Simulation summary

According to PBE, HfNbO4 (001) (space group P2_1/c, no. 14) (5.3 Å thick layer) has a mean distance to the nearest neighbour of 1.940 Å, a distance between the film's outermost nuclei of 4.372 Å and a shortest distance between two atoms of 1.885 Å.

At the PBEsol level, a zirconium substitutional on niobium in NbMo3N4 (space group P-6m2, no. 187) (1 out of 4) shows a substitution energy of -0.20 eV.

At the PBE+D3(BJ) level, a sheet of 3R-MoSe2 (space group R3m) (1 layer) shows a cleavage energy of 0.56 J/m².

At the PBE level, ordered InP0.8As0.2 (space group Imm2, no. 44) shows a volume of 26.9 Å³ per atom.

At the LDA level, a two-dimensional (2D) nanosheet of BiSbTe3 shows an ionization potential of 5.45 eV.

At the PBE level, ordered Sn0.5Si0.5O2 (space group Pmn2_1, no. 31) shows a mean electronic relative permittivity of 4.139.

At the r²SCAN+D3(BJ) level, a two-dimensional (2D) nanosheet of BiSbSeTe2 (space group R3m, no. 160) (N = 2 layers) (remark: doubtful) shows an electron affinity of 4.15 eV.

At the PBE+D3(BJ) level, orthorhombic Sr2Si (010) (10.3 Å thick layer) shows a calculated band gap of 0.47 eV.

According to PBEsol, the (010) surface of MoP2 (space group Cmc21) (16.7 Å film) has a calculated band gap of 0.00 eV. Experiment gives bulk MoP2 (orthorhombic Cmc21) a band gap of 0 eV (metallic, no gap).

According to PW91, ordered Sn0.5Si0.5 (space group Pmma, no. 51) has a density of states within about 0.2 eV of the Fermi level of 0.148 states/eV per atom.

At the PET-MAD-S 1.6 (machine-learned potential) level, the neutral tin vacancy in GeSi3C3Sn (space group Pmm2, no. 25) (32-atom cell, μ_i = μ_i(pure element)) shows a formation energy of -0.20 eV.

At the r²SCAN level, Ta4NbVN6 (space group P3, no. 143) shows a volume of 11.1 Å³ per atom.

According to optB88-vdW, the neutral nitrogen vacancy (next to 6 Sc) in ordered Sc0.75Al0.25N (space group Pm-3m, no. 221) (supercell size: 32 atoms) has a calculated widest gap near the Fermi level of 0.554 eV and a calculated gap between filled and empty levels of 0.000 eV.

According to HSE06, the neutral nitrogen vacancy (next to 2 In and 4 Sc) in Sc2In2AlN5 (space group C2/m, no. 12) (supercell size: 30 atoms) (remark: doubtful) has a net spin moment of the cell of 0.000 μB and a largest spin moment on one atom of 0.000 μB.

At the PBE level, YScInN3 (010) (space group Imm2, no. 44) (9.5 Å thick layer) shows an electron affinity of 2.60 eV.

At the LDA level, a neutral C interstitial in ZrTa2C3 (space group Pmmm) (24-atom cell, from the pure elements) (remark: doubtful: it includes the strain energy of another functional's geometry) shows a formation energy of 4.13 eV.

According to AM05, TiRuO4 (space group P-42_1m, no. 113) has a density of states within about 0.4 eV of the Fermi level of 0.516 states/eV per atom.

At the PBEsol level, Li2CN2 (space group I4/mmm) shows a lattice constant a of 3.659 Å, a lattice constant c of 8.698 Å, a density of 1.537 g/cm³, a mean distance to the nearest neighbour of 1.564 Å and a mean distance from N to its nearest neighbour of 1.235 Å. As measured, it has a = 3.69, c = 8.67 Å (tetragonal) and a density of 1.51 g/cm³ (tetragonal).

At the PBEsol level, Ta substituting for Zr (site 1 of 2) in Zr2GeSiO8 (space group I-4) (1 in 8) shows a net spin moment of the cell of 0.998 μB and a largest spin moment on one atom of 0.605 μB.

According to LDA, Ti6C5N (010) (space group C2/m, no. 12) (4.5 Å thick layer) has a density of states within about 0.2 eV of the Fermi level of 0.519 states/eV per atom.

According to AM05, an arsenic substitutional on nitrogen (next to 4 Hf and 2 Ti) in ordered Hf0.5Ti0.5N (space group P4/mmm, no. 123) (doped with 25% arsenic) has a density of states within about 0.4 eV of the Fermi level of 0.549 states/eV per atom.

At the revPBE+D3(BJ) level, zinc-blende InSb (space group F-43m, no. 216) shows a bulk modulus of 45 GPa. In experiments on InSb (F-43m), the bulk modulus is 48.1 GPa (single crystal, 0 K, ultrasonic pulses).

According to r²SCAN, a neutral Mn vacancy in MnFePtNi (space group P4mm) (32-atom cell, from the pure elements) (remark: doubtful: it includes the strain energy of another functional's geometry) has a formation energy of 1.63 eV.

According to PBEsol, Zn4Si3GeN8 (space group P1, no. 1) has a calculated widest gap near the Fermi level of 3.066 eV and a calculated gap between filled and empty levels of 3.066 eV.

According to LDA, the neutral zirconium vacancy in ordered Zr0.5Hf0.5O2 (space group I-4m2, no. 119) (30-atom cell, μ_i = μ_i(pure element)) (remark: doubtful: it includes the strain energy of another functional's geometry) has a formation energy of 18.74 eV.

At the PBEsol level, an antimony substitutional on tin (next to 6 S) in ordered SnS1.75Se0.25 (space group R3m, no. 160) (1 out of 8) (remark: doubtful: the moment doesn't fit the electron count, so bands are partly filled on this k-mesh) shows a net spin moment of the cell of 0.557 μB and a largest spin moment on one atom of 0.082 μB.

According to PBE, TiNbC2 (110) (space group P4/mmm, no. 123) (11.0 Å thick layer) (remark: doubtful: it includes the strain energy of another functional's geometry) has a surface energy of 1.43 J/m².

At the PBEsol level, the neutral indium vacancy (10-fold site) in KCo2In9 (space group P6/mmm, no. 191) (supercell size: 24 atoms) shows a density of states within about 0.4 eV of the Fermi level of 0.524 states/eV per atom.

According to PBEsol, a neutral boron antisite on the gallium site in GaBP2 (space group P3m1, no. 156) (supercell size: 36 atoms) has a mean outward shift of the defect site's first shell of neighbours of -0.246 Å and a largest shift of a host atom of 0.267 Å.

According to RPBE, Al substituting for Ge in SnGeO4 (space group Pc) (1 in 4) (remark: doubtful: it includes the strain energy of another functional's geometry) has a substitution energy of -1.26 eV.

At the PBE level, CuPt-ordered In0.5Ga0.5Sb (11-20) (space group R3m, no. 160) (6.8 Å thick layer) shows an ionization potential of 4.61 eV.

According to PBE, a thin film exposing the (010) face of CsRbAu2Se2 (roughly 11 angstroms thick, using the ordered phase's crystallographic axes, outermost rubidium atoms replaced by potassium) has an ionization potential of 4.09 eV.